Relaxed structures from a DFT study of P on S's site in ZnS (F-43m)

They can include metastable forms and reference structures, such as a clean host or a free molecule. Learned potentials proposed many of the starting structures, and made any amorphous part.

A periodic cell (PS26Zn27, charge +2, net moment 1 μB), relaxed in HSE06 with forces of up to 0.10 eV/Å left:
54
Lattice="-8.0852 0 8.0852 0 8.0852 8.0852 -8.0852 8.0852 0" pbc="T T T"
Zn -2.942 5.612 2.925
Zn -5.247 7.924 2.934
Zn -8.002 10.78 3.268
S -4.024 3.968 4.011
S -6.811 6.738 4.034
S -9.463 9.343 4.179
Zn -5.378 5.383 5.313
Zn -5.405 0.014 5.403
Zn -10.769 5.384 5.411
Zn -8.085 8.029 5.533
Zn -10.804 10.777 5.481
Zn -5.341 10.79 5.532
Zn -8.102 13.533 5.502
S -6.723 4.023 6.597
S -4.062 6.725 6.668
S -9.435 6.659 6.845
S -12.177 9.426 6.813
S -6.723 9.413 6.788
S -9.445 12.128 6.764
Zn -5.315 2.875 8.042
Zn -7.926 5.378 8.031
Zn -0.157 8.12 7.983
Zn -2.693 10.619 7.988
Zn -2.704 5.439 8.055
Zn -10.749 8.121 8.105
Zn -5.361 8.056 8.091
Zn -8.092 10.78 8.096
Zn -5.447 13.452 8.088
P -7.35 1.923 9.088
S -8.865 3.411 9.204
S -6.709 6.706 9.449
S -12.178 6.77 9.415
S -9.43 9.438 9.448
S -4.012 9.401 9.433
S -6.753 12.117 9.438
S -12.104 12.189 9.449
S -9.455 14.847 9.411
Zn -8.059 8.098 10.739
Zn -5.405 10.747 10.72
Zn -10.766 10.816 10.748
Zn -8.128 13.476 10.72
Zn -13.429 13.519 10.819
Zn -10.788 16.149 10.794
S -9.389 6.702 12.087
S -6.713 9.409 12.094
S -12.174 9.507 12.098
S -9.452 12.16 12.096
S -12.106 14.836 12.189
S -14.714 12.232 12.311
Zn -8.107 10.765 13.348
Zn -10.84 8.05 13.361
S -9.504 9.394 14.609
S -12.066 12.141 14.918
S -14.829 14.882 14.888

A periodic cell (PS26Zn27, charge +1, net moment 2 μB), relaxed in HSE06:
54
Lattice="-8.0852 0 8.0852 0 8.0852 8.0852 -8.0852 8.0852 0" pbc="T T T"
Zn -5.394 5.403 0.015
Zn -8.068 5.403 2.688
Zn -2.699 5.391 2.704
Zn -0.118 2.8 2.797
S -4.032 4.026 4.047
S -6.719 6.737 4.045
S -9.428 9.394 4.043
Zn -2.69 2.702 5.392
Zn -10.779 5.4 5.388
Zn -5.376 5.39 5.382
Zn -8.057 8.073 5.412
Zn -2.692 8.053 5.391
Zn -5.379 10.774 5.42
Zn -8.087 13.474 5.399
S -6.757 4.04 6.726
S -9.431 6.738 6.739
S -4.037 6.714 6.746
S -12.124 9.393 6.737
S -6.734 9.428 6.749
S -9.428 12.113 6.738
Zn -5.293 2.798 7.959
Zn -8.082 5.41 8.086
Zn -10.758 8.074 8.112
Zn -5.386 8.084 8.084
Zn -8.074 10.782 8.094
Zn -2.728 10.784 8.074
Zn -10.766 13.474 8.08
S -9.438 4.036 9.412
S -6.735 6.734 9.429
P -14.803 9.35 9.448
S -9.419 9.428 9.435
S -4.048 9.431 9.43
S -12.13 12.11 9.446
S -6.733 12.13 9.435
S -9.416 14.837 9.422
S -12.127 6.741 9.45
Zn -5.396 5.407 10.771
Zn -8.083 8.082 10.779
Zn -2.717 8.079 10.757
Zn -10.751 10.775 10.786
Zn -5.392 10.784 10.774
Zn -13.397 8.105 10.866
S -9.422 6.715 12.129
S -6.738 9.43 12.116
S -14.802 12.111 12.128
S -9.43 12.149 12.116
S -12.129 14.819 12.12
S -12.08 9.453 12.172
Zn -5.408 8.079 13.447
Zn -8.092 10.785 13.436
S -9.473 9.463 14.777
S -12.133 12.15 14.824
S -14.827 14.834 14.831
Zn -8.172 8.113 16.071

A periodic cell (PS26Zn27, charge -1), relaxed in HSE06:
54
Lattice="-8.0852 0 8.0852 0 8.0852 8.0852 -8.0852 8.0852 0" pbc="T T T"
Zn -5.387 2.702 2.695
Zn -8.088 5.41 2.7
Zn -10.762 8.085 2.698
S -4.04 4.044 4.044
S -6.728 6.73 4.048
S -9.441 9.437 4.054
Zn -8.085 2.701 5.409
Zn -2.693 2.695 5.389
Zn -10.777 5.393 5.39
Zn -5.399 5.398 5.387
Zn -13.469 8.084 5.403
Zn -8.086 8.085 5.373
S -6.722 4.049 6.728
S -9.427 6.734 6.741
S -4.038 6.735 6.734
S -12.114 9.435 6.724
S -6.737 9.429 6.735
S -9.431 12.129 6.737
Zn -10.76 2.701 8.083
Zn -13.468 5.41 8.08
Zn -8.083 5.374 8.083
Zn -16.124 8.133 8.127
Zn -10.793 8.086 8.08
Zn -5.385 8.088 8.082
Zn -13.51 10.745 8.124
Zn -8.084 10.786 8.083
Zn -10.777 13.484 8.093
S -9.44 4.05 9.443
S -12.115 6.728 9.438
S -6.735 6.733 9.431
P -14.819 9.444 9.429
S -9.432 9.429 9.431
S -4.037 9.43 9.435
S -12.114 12.138 9.423
S -6.736 12.13 9.432
S -9.438 14.813 9.428
Zn -13.517 8.135 10.731
Zn -16.128 10.744 10.739
Zn -10.779 5.397 10.77
Zn -8.084 8.088 10.782
Zn -10.797 10.786 10.78
Zn -13.473 13.462 10.78
S -9.433 6.737 12.129
S -12.119 9.422 12.132
S -6.733 9.431 12.131
S -14.83 12.137 12.138
S -9.431 12.121 12.128
S -12.126 14.818 12.125
Zn -10.779 8.105 13.475
Zn -13.471 10.785 13.456
Zn -16.16 13.484 13.475
S -9.437 9.421 14.818
S -12.124 12.121 14.823
S -14.824 14.813 14.814

A periodic cell (PS26Zn27, net moment 1 μB), relaxed in HSE06:
54
Lattice="-8.0852 0 8.0852 0 8.0852 8.0852 -8.0852 8.0852 0" pbc="T T T"
Zn -2.698 5.392 2.7
Zn -5.391 8.079 2.703
S -4.038 4.019 4.04
S -9.39 9.443 4.003
S -6.736 6.709 4.052
Zn -10.777 5.396 5.389
Zn -5.378 5.391 5.382
Zn -0.006 5.392 5.393
Zn -8.068 8.087 5.379
Zn -2.693 8.078 5.389
Zn -10.779 10.773 5.389
S -6.759 4.067 6.719
S -4.043 6.725 6.742
S -9.44 6.762 6.728
S -6.735 9.429 6.737
S -9.429 12.104 6.735
S -12.165 9.442 6.776
Zn -5.424 2.797 8.111
Zn -8.094 5.422 8.074
Zn -2.687 5.39 8.075
Zn -10.79 8.088 8.1
Zn -5.385 8.091 8.081
Zn -8.077 10.778 8.091
S -9.443 4.059 9.41
S -12.12 6.715 9.435
S -6.734 6.741 9.43
P -14.818 9.359 9.43
S -9.431 9.428 9.434
S -4.037 9.43 9.431
S -6.735 12.126 9.433
S -9.437 14.8 9.429
S -12.112 12.148 9.455
Zn -8.048 2.796 10.755
Zn -5.377 5.424 10.789
Zn -8.084 8.088 10.78
Zn -2.681 8.087 10.763
Zn -10.781 10.772 10.79
Zn -5.395 10.777 10.772
Zn -8.09 13.471 10.783
S -9.426 6.727 12.123
S -12.107 9.419 12.143
S -6.737 9.43 12.128
S -14.792 12.149 12.147
S -9.438 12.121 12.134
S -12.112 14.846 12.138
Zn -5.403 8.088 13.482
Zn -13.458 10.769 13.475
Zn -8.097 10.773 13.475
S -9.444 9.417 14.805
S -12.116 12.122 14.815
S -14.818 14.796 14.811
Zn -8.081 8.08 16.162
Zn -10.775 10.771 16.155
Zn -13.467 13.471 16.165

A periodic cell (PS26Zn27, charge +1), relaxed in HSE06:
54
Lattice="-8.0852 0 8.0852 0 8.0852 8.0852 -8.0852 8.0852 0" pbc="T T T"
Zn -5.43 5.417 0.02
Zn -10.762 8.031 2.731
Zn -5.734 8.434 2.73
Zn -3.127 5.826 2.89
Zn -7.911 10.61 3.282
S -4.021 4.042 3.956
S -6.811 6.816 4.022
S -9.47 9.3 4.229
Zn -5.38 5.465 5.269
Zn -2.712 2.732 5.411
Zn -0.03 5.407 5.412
Zn -10.744 5.362 5.466
Zn -8.102 7.975 5.593
Zn -5.276 10.798 5.597
S -6.68 4.07 6.537
S -4.049 6.74 6.68
S -12.132 9.441 6.72
S -9.443 12.135 6.739
S -6.718 9.408 6.814
S -9.432 6.611 6.945
Zn -5.379 2.784 7.979
Zn -0.095 8.062 7.976
Zn -7.89 5.267 8.082
Zn -2.719 5.411 8.059
Zn -5.354 8.05 8.119
Zn -10.806 8.128 8.108
Zn -2.571 10.589 8.079
Zn -8.098 10.793 8.095
P -15.189 9.785 9.121
S -8.663 3.268 9.293
S -12.394 6.998 9.436
S -9.45 9.449 9.44
S -12.134 12.142 9.397
S -6.758 12.143 9.437
S -9.457 14.821 9.399
S -6.701 6.682 9.469
S -3.989 9.393 9.465
Zn -8.075 8.097 10.721
Zn -5.402 10.771 10.715
Zn -10.809 10.818 10.765
Zn -13.415 13.46 10.815
Zn -8.121 13.504 10.764
S -9.432 6.712 12.048
S -6.71 9.404 12.072
S -12.209 9.502 12.112
S -9.454 12.145 12.109
S -12.088 14.782 12.197
S -14.686 12.161 12.316
Zn -10.852 8.077 13.359
Zn -8.076 10.772 13.368
Zn -5.387 8.089 13.46
S -9.459 9.37 14.623
S -14.832 14.829 14.802
S -12.001 12.128 15.028

A periodic cell (PS26Zn27, charge +3, net moment 2 μB), relaxed in DD-RSH-CAM with forces of up to 0.14 eV/Å left:
54
Lattice="-8.0852 0 8.0852 0 8.0852 8.0852 -8.0852 8.0852 0" pbc="T T T"
Zn -2.898 5.598 2.925
Zn -5.204 7.909 2.949
Zn -8.17 10.864 3.405
S -4.014 3.973 4.016
S -6.807 6.748 4.02
S -9.512 9.308 4.209
Zn -5.357 5.412 5.295
Zn -10.769 5.385 5.401
Zn -8.067 8.028 5.528
Zn -10.82 10.77 5.496
Zn -5.326 10.758 5.534
Zn -8.069 13.506 5.498
S -6.741 4.064 6.586
S -4.033 6.724 6.687
S -9.451 6.679 6.819
S -12.171 9.393 6.801
S -6.727 9.417 6.791
S -9.436 12.126 6.761
Zn -5.223 2.939 7.878
Zn -0.241 7.906 7.878
Zn -7.914 5.469 7.982
Zn -2.767 10.605 7.982
Zn -2.713 5.403 8.074
Zn -10.745 8.111 8.119
Zn -5.359 8.054 8.083
Zn -8.087 10.779 8.102
Zn -5.412 13.433 8.117
P -7.488 2.092 9.02
S -8.921 3.519 9.291
S -6.705 6.719 9.446
S -12.152 6.754 9.43
S -9.427 9.434 9.441
S -4.026 9.399 9.445
S -6.741 12.118 9.438
S -12.142 12.148 9.451
S -9.457 14.831 9.45
Zn -8.061 8.099 10.736
Zn -10.755 10.798 10.744
Zn -5.404 10.758 10.734
Zn -8.102 13.449 10.743
Zn -13.449 13.511 10.802
Zn -10.817 16.143 10.8
S -9.355 6.703 12.109
S -6.711 9.404 12.09
S -12.126 9.499 12.121
S -9.463 12.155 12.103
S -12.124 14.816 12.171
S -14.693 12.196 12.298
Zn -8.082 10.782 13.319
Zn -10.79 8.048 13.389
Zn -5.4 8.095 13.46
S -9.441 9.433 14.676
S -12.061 12.143 14.905
S -14.781 14.857 14.886

A periodic cell (PS26Zn27, charge +2, net moment 1 μB), relaxed in DD-RSH-CAM with forces of up to 0.13 eV/Å left:
54
Lattice="-8.0852 0 8.0852 0 8.0852 8.0852 -8.0852 8.0852 0" pbc="T T T"
Zn -10.779 8.067 2.711
Zn -2.917 5.586 2.89
Zn -5.279 7.951 2.893
Zn -8.021 10.808 3.313
S -4.022 3.966 3.998
S -6.81 6.738 4.02
S -9.464 9.338 4.197
Zn -5.379 5.38 5.299
Zn -5.406 0.019 5.411
Zn -10.766 5.385 5.416
Zn -8.079 8.014 5.534
Zn -10.812 10.773 5.479
Zn -5.327 10.787 5.538
Zn -8.098 13.538 5.499
S -6.715 4.025 6.605
S -4.062 6.718 6.664
S -12.171 9.429 6.82
S -6.727 9.418 6.784
S -9.44 12.128 6.754
S -9.432 6.654 6.855
Zn -5.295 2.882 8.044
Zn -7.928 5.368 8.042
Zn -0.174 8.117 7.972
Zn -2.692 10.614 7.998
Zn -2.703 5.432 8.053
Zn -10.75 8.113 8.108
Zn -5.364 8.05 8.082
Zn -8.093 10.782 8.097
Zn -5.446 13.456 8.085
P -7.356 1.935 9.095
S -8.87 3.408 9.237
S -6.703 6.7 9.446
S -12.18 6.766 9.416
S -9.429 9.435 9.449
S -4.017 9.391 9.431
S -6.748 12.121 9.437
S -9.455 14.851 9.405
S -12.106 12.198 9.456
Zn -8.056 8.09 10.735
Zn -5.407 10.74 10.72
Zn -10.761 10.819 10.747
Zn -8.13 13.473 10.717
Zn -13.425 13.526 10.828
S -9.389 6.7 12.079
S -6.717 9.403 12.095
S -12.187 9.516 12.076
S -9.448 12.158 12.106
S -12.1 14.85 12.198
S -14.696 12.241 12.324
Zn -10.858 8.046 13.338
Zn -8.101 10.762 13.359
S -9.52 9.39 14.596
S -12.057 12.144 14.929
S -14.837 14.891 14.893

A periodic cell (PS26Zn27, charge +1, net moment 2 μB), relaxed in DD-RSH-CAM:
54
Lattice="-8.0852 0 8.0852 0 8.0852 8.0852 -8.0852 8.0852 0" pbc="T T T"
Zn -5.398 5.406 0.019
Zn -8.064 5.406 2.684
Zn -2.698 5.386 2.701
Zn -0.135 2.815 2.812
Zn -5.288 8.09 2.805
S -4.031 4.024 4.048
S -6.719 6.736 4.048
S -9.429 9.388 4.044
Zn -10.779 5.399 5.388
Zn -5.378 5.385 5.384
Zn -2.69 8.047 5.392
Zn -8.056 8.072 5.413
Zn -10.774 10.777 5.393
Zn -5.379 10.776 5.423
Zn -8.081 13.47 5.4
S -6.764 4.043 6.723
S -9.433 6.74 6.737
S -4.038 6.712 6.748
S -12.124 9.388 6.736
S -6.732 9.429 6.749
S -9.429 12.112 6.738
Zn -5.28 2.813 7.94
Zn -8.082 5.414 8.085
Zn -10.758 8.074 8.113
Zn -5.385 8.082 8.084
Zn -8.074 10.781 8.094
Zn -2.734 10.786 8.073
Zn -10.766 13.47 8.086
S -9.44 4.038 9.406
S -6.736 6.736 9.429
S -9.419 9.429 9.435
S -4.048 9.432 9.429
S -12.131 12.109 9.449
S -6.733 12.13 9.434
S -9.415 14.84 9.421
S -12.125 6.741 9.451
P -14.797 9.335 9.453
Zn -5.395 5.408 10.771
Zn -8.084 8.082 10.78
Zn -2.717 8.078 10.756
Zn -10.748 10.776 10.785
Zn -5.392 10.783 10.775
S -9.42 6.713 12.128
S -6.739 9.431 12.116
S -14.799 12.112 12.127
S -9.43 12.157 12.111
S -12.129 14.82 12.12
S -12.072 9.461 12.181
Zn -5.409 8.077 13.446
Zn -8.094 10.788 13.429
S -9.48 9.475 14.77
S -12.137 12.157 14.825
S -14.827 14.836 14.831
Zn -8.192 8.104 16.05

A periodic cell (PS26Zn27, charge -1), relaxed in DD-RSH-CAM:
54
Lattice="-8.0852 0 8.0852 0 8.0852 8.0852 -8.0852 8.0852 0" pbc="T T T"
Zn -5.386 2.7 2.696
Zn -8.085 5.411 2.696
Zn -10.761 8.087 2.697
S -4.039 4.045 4.041
S -6.729 6.724 4.055
S -9.445 9.438 4.058
Zn -8.083 2.698 5.41
Zn -2.693 2.7 5.388
Zn -10.779 5.389 5.389
Zn -5.391 5.397 5.388
Zn -13.47 8.087 5.407
Zn -8.085 8.087 5.373
S -6.725 4.057 6.723
S -9.427 6.732 6.737
S -4.038 6.739 6.736
S -12.106 9.438 6.722
S -6.734 9.433 6.734
S -9.43 12.129 6.737
Zn -10.757 2.699 8.084
Zn -13.471 5.411 8.081
Zn -8.083 5.374 8.085
Zn -2.692 5.398 8.087
Zn -16.131 8.124 8.12
Zn -10.793 8.084 8.081
Zn -5.387 8.087 8.083
Zn -13.503 10.753 8.113
Zn -8.084 10.786 8.082
S -9.443 4.056 9.444
S -12.112 6.724 9.438
S -6.734 6.732 9.435
P -14.821 9.443 9.432
S -9.434 9.433 9.432
S -4.038 9.431 9.432
S -12.11 12.14 9.421
S -6.734 12.128 9.432
S -9.443 14.81 9.425
Zn -13.51 8.123 10.742
Zn -16.138 10.752 10.749
Zn -10.778 5.398 10.776
Zn -8.086 8.088 10.78
Zn -10.798 10.787 10.782
Zn -13.471 13.458 10.78
S -9.43 6.737 12.13
S -12.116 9.422 12.137
S -6.735 9.429 12.129
S -14.831 12.141 12.14
S -9.424 12.121 12.127
S -12.127 14.821 12.126
Zn -8.08 5.396 13.475
Zn -10.778 8.098 13.473
Zn -13.472 10.786 13.453
S -9.44 9.42 14.812
S -12.127 12.12 14.826
S -14.827 14.81 14.809

A periodic cell (PS26Zn27, net moment 1 μB), relaxed in DD-RSH-CAM:
54
Lattice="-8.0852 0 8.0852 0 8.0852 8.0852 -8.0852 8.0852 0" pbc="T T T"
Zn -2.676 0.008 2.674
Zn -8.082 5.392 2.692
Zn -2.692 5.381 2.699
Zn -5.383 8.058 2.71
S -4.034 4.022 4.046
S -9.384 9.45 3.998
S -6.731 6.708 4.06
Zn -5.404 0.008 5.404
Zn -10.778 5.393 5.389
Zn -5.38 5.382 5.389
Zn -0.006 5.38 5.387
Zn -8.066 8.091 5.376
Zn -2.691 8.078 5.388
Zn -10.778 10.763 5.388
S -6.771 4.065 6.722
S -4.038 6.724 6.734
S -9.45 6.774 6.721
S -6.728 9.431 6.734
S -9.435 12.106 6.732
S -12.17 9.453 6.782
Zn -5.422 2.816 8.109
Zn -13.473 5.392 8.086
Zn -8.1 5.434 8.066
Zn -2.694 5.382 8.076
Zn -10.796 8.094 8.102
Zn -5.383 8.084 8.079
Zn -8.08 10.776 8.086
Zn -8.088 16.145 8.069
S -9.437 4.062 9.399
S -12.111 6.711 9.439
S -6.735 6.741 9.434
P -14.818 9.351 9.431
S -9.433 9.432 9.437
S -4.038 9.431 9.426
S -6.735 12.12 9.431
S -9.443 14.795 9.424
S -12.114 12.147 9.464
Zn -8.052 2.815 10.758
Zn -5.368 5.434 10.796
Zn -8.088 8.086 10.784
Zn -10.783 10.768 10.797
Zn -5.391 10.777 10.775
S -9.431 6.722 12.127
S -12.117 9.409 12.138
S -6.74 9.431 12.129
S -9.431 12.127 12.125
S -14.782 12.15 12.14
S -12.105 14.861 12.144
Zn -13.453 10.77 13.473
Zn -8.101 10.77 13.475
S -9.438 9.409 14.812
S -12.122 12.127 14.825
S -14.824 14.792 14.804
Zn -10.772 10.768 16.153

A periodic cell (PS26Zn27, charge +1), relaxed in DD-RSH-CAM:
54
Lattice="-8.0852 0 8.0852 0 8.0852 8.0852 -8.0852 8.0852 0" pbc="T T T"
Zn -5.434 5.418 0.017
Zn -10.762 8.029 2.733
Zn -5.741 8.441 2.718
Zn -3.113 5.813 2.854
Zn -7.91 10.61 3.309
S -4.013 4.04 3.942
S -6.811 6.822 4.018
S -9.475 9.288 4.239
Zn -5.375 5.464 5.255
Zn -2.715 2.732 5.408
Zn -0.031 5.408 5.41
Zn -10.742 5.36 5.471
Zn -8.104 7.962 5.604
Zn -5.264 10.799 5.609
S -6.681 4.076 6.53
S -4.046 6.74 6.673
S -12.134 9.445 6.718
S -9.446 12.138 6.737
S -6.717 9.406 6.814
S -9.434 6.604 6.963
Zn -5.376 2.793 7.973
Zn -0.105 8.059 7.97
Zn -7.892 5.257 8.094
Zn -2.721 5.411 8.058
Zn -5.351 8.045 8.117
Zn -10.809 8.13 8.107
Zn -2.561 10.59 8.091
Zn -8.098 10.794 8.091
P -15.208 9.804 9.127
S -8.667 3.272 9.314
S -12.406 7.009 9.429
S -9.449 9.451 9.438
S -12.134 12.141 9.397
S -6.759 12.143 9.436
S -9.458 14.822 9.398
S -6.7 6.682 9.469
S -3.988 9.391 9.465
Zn -8.073 8.097 10.719
Zn -5.402 10.768 10.713
Zn -10.809 10.815 10.766
Zn -13.413 13.459 10.817
Zn -8.12 13.504 10.764
S -9.428 6.704 12.036
S -6.709 9.403 12.072
S -12.215 9.504 12.108
S -9.455 12.147 12.11
S -12.087 14.78 12.201
S -14.672 12.168 12.327
Zn -10.851 8.072 13.344
Zn -8.076 10.77 13.368
Zn -5.386 8.088 13.461
S -9.465 9.371 14.616
S -14.836 14.833 14.8
S -11.992 12.132 15.046
